DFT results

Crystal & Symmetry & Case & Functional & Remark & Result & measured \\
\hline
In2Nb4N3 & P-6m2 & - & r2SCAN meta-GGA & - & theoretical bandgap energy 0.00 eV & - \\
CaY3ZnGaSe8 & Pmn21 & - & r²SCAN+rVV10 & - & V/N 27.5 A^3/atom & - \\
La2HfO5 & Pnma, No. 62 & - & HSE06 hybrid DFT & - & theoretical smallest valence-to-conduction band separation at the same k-point 5.62 eV; theoretical Eg^SOC 5.56 eV & - \\
In4ZrS8 & R3m, No. 160 & - & r²SCAN+rVV10 & - & magnetic moment 0.00 μ_B/atom & - \\
Ba2Ca3Si2N6 & C2/m, No. 12 & - & an estimate of Ce³⁺'s light (r²SCAN+U ΔSCF and a learned potential's force constants, scaled to measurement) & - & estimated Ce³⁺ 5d→4f emission energy 1.46 eV & - \\
ordered Mg0.25Zn0.75O & P-4m2, No. 115 & - & HSE06 hybrid DFT & - & theoretical smallest valence-to-conduction band separation at the same k-point 2.87 eV; density 4.96 g/cc; energy above the convex hull of competing phases 36 meV atom⁻¹ & Mg0.25Zn0.75O (alloy, wurtzite, P63mc): band gap = 3.8 eV (film, 300 K, optical absorption) \\
Ga23Si2As12P11 & P3m1, No. 156 & - & HSE06 hybrid DFT & - & V/N 21.6 A^3/atom & - \\
Sr3Ge7Si5O27 & P1, No. 1 & - & HSE06 hybrid DFT & - & theoretical smallest valence-to-conduction band separation at the same k-point 5.63 eV; theoretical Eg^SOC 5.63 eV; density 4.36 g/cc; energy above the convex hull of competing phases 17 meV atom⁻¹ & - \\
Hf4Si3As5 & Pmm2, No. 25 & (0 0 1) slab & the study of adsorption in HSE06 (starting from r²SCAN's structures) & on one of two sides that nearly tie & DFT-HSE06 adsorption energy of atomic hydrogen -0.48 eV & - \\
AgMn14S14At & C2 & - & HSE06 hybrid DFT & - & maximum local magnetic moment 4.32 Bohr magnetons; saturation magnetization 0.00 T; energetic preference for ferromagnetism over the lowest-lying alternative ordering -108 meV per magnetic atom & - \\
K8FeSb7S16 & C2, No. 5 & - & r²SCAN+rVV10 & - & enthalpy of formation -0.86 eV/atom & - \\
Pd5Ge2 & C2/c, No. 15 & - & r2SCAN meta-GGA & - & G-modulus 24 GPa; Young's modulus E 69 GPa & - \\
Th3P4-type Pa3As4 & - & (2 1 1) slab & r2SCAN meta-GGA & - & surface energy 1.15 J/m² & - \\
MgTi2N3 & P-3m1 & - & r2SCAN meta-GGA & - & G-modulus 184 GPa; Young's modulus E 440 GPa & - \\
LiIrAl2 & Fm-3m, No. 225 & (1 1 1) slab & r2SCAN meta-GGA & - & work function Φ 3.37 eV & - \\
IrWO6 & P2_1/c, No. 14 & - & r2SCAN meta-GGA & - & magnetic moment 0.00 μ_B/atom & - \\
W2MoAu2Si5 & Pmmn, No. 59 & temperature: 800 & PET-MAD, by heating in classical dynamics & - & Ts (first symmetry-changing transition of the MD-averaged structure, universal ML potential) 125 K & - \\
InSnNb2S4 & P-3m1 & - & r²SCAN+rVV10 & - & V/N 20.4 A^3/atom & - \\
mercuric chromate (HgCrO4) & Pnma, No. 62 & - & r2SCAN meta-GGA & - & V/N 15.1 A^3/atom & - \\
Ba23Sr6CuO30 & P1 & - & PBE0 & - & theoretical bandgap energy 3.29 eV & - \\
ScCuSb & F-43m, No. 216 & (1 1 1) slab & r2SCAN meta-GGA & - & surface energy 0.80 J/m² & - \\
In2GaN3 & Cmc2_1, No. 36 & - & r2SCAN meta-GGA & - & Eb (hydrogenic donor) 7.2 meV; effective donor Bohr radius aD 81.0 Å; effective static dielectric constant seen by a point charge 12.5 & - \\
CsLiCdSe2 & I-4m2 & - & r²SCAN+rVV10 & - & density 4.86 g/cc; energy above the convex hull of competing phases -44 meV atom⁻¹; cohesive energy Ec 3.07 eV/atom & - \\
TiSn2 & P6_222, No. 180 & (0001) slab & r2SCAN meta-GGA & - & surface energy 1.13 J/m² & - \\